According to hybrid DFT (HSE06), a sheet of PbSnO2 (P4mm) (3 layers) (remark: doubtful) has an electron affinity of 5.70 eV.
At the hybrid DFT (HSE06) level, the Al₂NP(112̄0) surface (P3m1, #156) (d_slab = 7.0 Å) shows a VBM depth below vacuum of 5.83 eV.
According to PET-MAD-S 1.6 (machine-learned potential), Ti2WSi6 (C2/m) has a lowest optical phonon frequency at Γ (imaginary shown as negative) of 140.0 1/cm.
According to DFT (PBEsol), F₆KRb₅ (C2/m, #12) has a mean interatomic distance between potassium and its 6 nearest neighbouring atoms of 2.714 Å and a mean interatomic distance between rubidium and its 6 nearest neighbouring atoms of 2.795 Å.
According to DFT (PBE), Sn2GeSi3N8 (Pm) has an electron effective mass m* of 0.32 m₀.
According to DFT (r2SCAN), the Fe₃Sn(110) surface (Fm3̄m, #225) (d_slab = 6.3 Å) has a density of states within about 0.2 eV of the Fermi energy of 0.573 states/eV per atom, a spin polarisation in the vicinity of the Fermi level of -50.06 % and a largest local spin magnetic moment μ_spin of 2.859 Bohr magnetons.
At the r2SCAN+D4 level, the trigonal tellurium(0001) surface (P3₁21, #152) (d_slab = 9.9 Å) (remark: doubtful: it includes the strain energy of another functional's geometry) shows a surface energy γ of 0.47 J m-2.
At the PBE+D3(BJ) level, Sn4SSe7 (Pm) shows a directionally averaged hole effective mass (harmonic mean) of 0.664 m₀.
At the DFT (PBEsol) level, a thin (111)-oriented layer of IrSi₂ (roughly 10 Å in thickness, outermost Si sites occupied by Al) shows a mean nearest-neighbor separation of 2.412 Å, a distance between the outermost atomic planes of 7.955 Å and a first-neighbor distance from a substitutional site to the film's host atoms of 2.474 Å.
At the MACE-MPA-0 (machine-learned potential) level, the PdPtSi₂(001) surface (P2₁/m, #11) (d_slab = 18.2 Å) shows a surface energy γ of 1.35 J m-2.
At the MEAM (force field) level, the fluorite-type platinum dialuminide(111) surface (Fm3̄m, #225) (d_slab = 17.0 Å) shows a surface energy γ of 0.56 J m-2.
As measured, Co (Fm-3m) has a volume of 11.17 Å³/atom (diffraction). At the MACE-MPA-0 (machine-learned potential) level, cobalt metal (Fd3̄m, #227) shows an average volume per atom of 11.5 Å^3/atom.
At the PBE+D3(BJ) level, a two-dimensional structure of 1T-tantalum(IV) selenide (4 monolayers) shows a density of states within about 0.2 eV of the Fermi energy of 0.504 states/eV per atom.
According to DFT (PBEsol), the InNaTe₂(101) surface (I4/mcm, #140) (d_slab = 5.4 Å) has a mean nearest-neighbor separation of 2.892 Å, a height difference between the highest and lowest nuclei in the film of 4.485 Å and a closest atom–atom distance of 2.787 Å.
According to PBE+D3(BJ), a neutral Ga vacancy (site 5 of 8) in Ga8Se7S (P3m1) (48-atom cell) has an average nearest-neighbor outward relaxation at the defect site of -0.633 Å and a largest displacement of a host atom of 1.193 Å.
At the DFT (LDA) level, B₂SiV₅ (Fmmm, #69) shows a density of states within about 0.4 eV of the Fermi energy of 0.450 states/eV per atom.
At the DFT (LDA) level, a bromine-on-sulfur substitution (BrS) (site 3 of 4) in ordered Mo₀.₅W₀.₅STe (P3m1, #156) (doped with 8.33% bromine) (remark: doubtful) shows a total spin magnetic moment of the cell of 0.301 Bohr magnetons and a largest local spin magnetic moment μ_spin of 0.069 Bohr magnetons.
At the PET-OMat-S (machine-learned potential) level, O₄TiV (I4̄m2, #119) shows an average volume per atom of 11.6 Å^3/atom.
At the DFT (PBEsol) level, the CsLuS₂(112̄0) surface (R3̄m, #166) (d_slab = 5.9 Å) shows a surface energy γ of 0.66 J m-2.
At the DFT (LDA) level, a thin (001)-oriented layer of ordered Hf₀.₅Zr₀.₅O₂ (~8 Å thick ({101} of the parent tetragonal lattice), outermost O replaced by Se) shows a VBM depth below vacuum of 6.65 eV.
At the vdW-DF level, an iron-on-copper substitution (FeCu) in Cu₄LiY (F4̄3m, #216) (1 of 16 replaced) (remark: doubtful: it includes the strain energy of another functional's geometry) shows a ΔE_sub of 0.77 eV.
At the PBE+D3(BJ) level, ordered TaMoS₂.₅Se₁.₅ (Pm, #6) shows a theoretical bandgap of 0.00 eV.
According to HSE06@PBE, the ordered Ga₀.₅Al₀.₅P₀.₇₅As₀.₂₅(010) surface (Cm, #8) (d_slab = 9.8 Å) has a VBM depth below vacuum of 5.84 eV.
At the DFT (PBE) level, Sb substituting for Sn in IrSn2 (Fm-3m) (12.5% Sb) shows a density of states within about 0.4 eV of the Fermi energy of 0.325 states/eV per atom.